Computed values

Compound  Space group  Theory  Result  expt.
wurtzite GaP  P63mc  WC  volume 20.6 Å³ per atom  GaP (F-43m): volume = 20.24 Å³/atom (diffraction)
tetragonal BTO  No. 99  GLLB-SC  calculated smallest direct gap 4.191 eV  smallest direct gap = 3.05 eV (298 K, optical absorption)